DFT results

Crystal, Symmetry, System, Functional, Remark, Result, experiment
InPS4, #82, "biaxial ε_∥ = +1.5%, (100) plane", r2SCAN, -, mean atomic volume 25.5 A^3/atom, unstrained InPS4 (I-4): volume 23.87 Å³/atom (diffraction)
MnS, #36, -1.5% [100] uniaxial strain, PBEsol, -, mean atomic volume 19.3 A^3/atom, unstrained MnS (F-43m): volume 21.95 Å³/atom (diffraction)
Nb4TiN5, I4/mmm, -0.5% biaxial strain in the (100) plane, r2SCAN, -, strain energy 0.804 meV per atom; half-trace of the in-plane stress tensor (compression negative) -2.606 GPa, -
thortveitite (Sc2Si2O7), -, "biaxial ε_∥ = +1%, (001) plane", PBEsol, doubtful, hole effective mass m_h* harmonically averaged over directions 2.012 m0, -
HfSnSe4, P-3m1, -, optB88-vdW, -, Hill-averaged shear modulus G_H 19.62 GPa; polycrystalline Young's modulus (Hill) 49.18 GPa; second-order elastic constant C11 110.8 GPa; second-order elastic constant C12 26.25 GPa; second-order elastic constant C13 11.65 GPa, -
PbGa2H2, #164, -, LAK, doubtful: it includes the strain energy of another functional's geometry, ΔH_f 0.18 eV per atom, -
ordered MoSe1.25Te0.75, #156, -, PBE+D3(BJ), -, calculated lowest direct bandgap 0.670 eV, -
Li2GeWO6, #83, -, PET-MAD-S 1.6 (machine-learned potential), -, Hill-averaged shear modulus G_H 110.9 GPa; polycrystalline Young's modulus (Hill) 272.4 GPa; second-order elastic constant C11 281.4 GPa; second-order elastic constant C12 110.2 GPa; second-order elastic constant C13 71.79 GPa; second-order elastic constant C33 449.5 GPa, -
ordered GeS0.5Se0.5, -, "freestanding sheet, biaxially strained in plane by -2%", PBE, doubtful, conduction band minimum below the vacuum level 3.26 eV, -
AgBiF4, #65, -, r2SCAN, doubtful, hole effective mass m_h* harmonically averaged over directions 4.158 m0, -
Na2TaNbO6, R3, -, PBEsol, -, lowest zone-center optical phonon frequency (negative if imaginary) 135.3 cm-1, -
MgZn5O6, Cm, -, PBE, -, calculated band gap 1.10 eV, -
ordered CdS0.5Se0.5, #24, -, PBEsol, -, conduction-band effective mass 0.08 m0, -
ordered AgCl0.5Br0.5, #166, -, GFN1-xTB (tight binding), -, second-order elastic constant C33 56.73 GPa; second-order elastic constant C44 18.73 GPa; Poisson's ratio ν_H in the Hill approximation 0.425; aggregate compressional wave velocity V_P 3.428 km s⁻¹; polycrystalline transverse sound velocity 1.241 km s⁻¹; elastic Debye temperature θ_D 146.8 K, -
ZrSiO4, Pnc2, on the lattice of ZrTiO4, WC, -, conduction-band effective mass 1.14 m0, -
ordered AlP0.5As0.5, #160, -, PBEsol, -, polycrystalline transverse sound velocity 3.725 km s⁻¹; elastic Debye temperature θ_D 442.9 K, -
Mo2Ti2Si3Ge, Pm, +0.5% biaxial strain in the (001) plane, PBEsol, -, distance from Ge to its farthest first-shell neighbor 3.062 Å; lattice strain perpendicular to the (001) planes -0.496 %, -
ordered CsPbCl1.5Br1.5, #115, at a pressure of 2 GPa, PBE+D3, -, calculated lowest direct bandgap 1.222 eV, "CsPbCl1.5Br1.5 (alloy, Pnma) at ambient pressure: band gap 2.6 eV (diffuse reflectance)"
Ca2TiNbO6, #123, -, PBEsol, -, mean atomic volume 12.0 A^3/atom, -
Cs4Au6S5, #157, +1% [0001] uniaxial strain, PBEsol, -, calculated lowest direct bandgap 2.237 eV, -
Cu2FCl, #123, -, LDA, -, ΔH_f -0.65 eV per atom, -
Cu2CoSn, #225, at a pressure of 2 GPa, r2SCAN, "doubtful: the run may have ended in a false, metastable or unconverged electronic or spin state", magnetic moment 0.36 μ_B/atom, -
CsGeCl3, Pm-3m, on the lattice of CsGeBr3, r2SCAN, -, hole effective mass m_h* harmonically averaged over directions 0.175 m0; Hill-averaged shear modulus G_H 10.92 GPa; polycrystalline Young's modulus (Hill) 26.26 GPa; second-order elastic constant C11 30.32 GPa; second-order elastic constant C12 6.91 GPa, -
SnCdSSe, -, "freestanding sheet, biaxially strained in plane by -0.8%", SCAN, doubtful, ionisation energy 4.09 eV, -
ordered Ba0.25Ca0.75, #225, -, PBEsol, doubtful, mean density of states in a window of roughly ±0.2 eV centred on E_F 1.496 states/eV per atom; avg. Fermi velocity v_F 2.112 10⁵ m/s, -
MgAl2SnO6, #155, -, MACE-MPA-0 (machine-learned potential), -, lowest zone-center optical phonon frequency (negative if imaginary) -223.2 cm-1, -
ordered Sc0.6Ga0.2Al0.2N, #107, -, WC, doubtful: the gap is so narrow that the bands may be inverted, hole effective mass m_h* harmonically averaged over directions 0.306 m0, -
Ba2ScNbO6, P4/mmm, -, PBEsol, -, density 6.112 g/cc; nearest-neighbor distance averaged over all atoms 2.162 Å; a 4.092 Å; cell length c 8.251 Å; average Sc-site bond length (6 nearest neighbors) 2.095 Å, -
WCoGe2Si2, #123, -, WC, -, mean density of states in a window of roughly ±0.2 eV centred on E_F 0.310 states/eV per atom, -
ordered GeZr0.5Ti0.5O4, #3, "biaxial ε_∥ = +0.75%, (001) plane", r2SCAN, -, strain energy 1.033 meV per atom; half-trace of the in-plane stress tensor (compression negative) 2.096 GPa, -
KMgP, P4/nmm, -, RPBE, -, Hill-averaged shear modulus G_H 19.02 GPa; polycrystalline Young's modulus (Hill) 45.87 GPa; second-order elastic constant C11 69.24 GPa; second-order elastic constant C12 8.03 GPa; second-order elastic constant C13 14.24 GPa, -
Mg4SeTe3, Pmm2, -, r2SCAN+D3(BJ), -, bulk modulus 42 GPa, -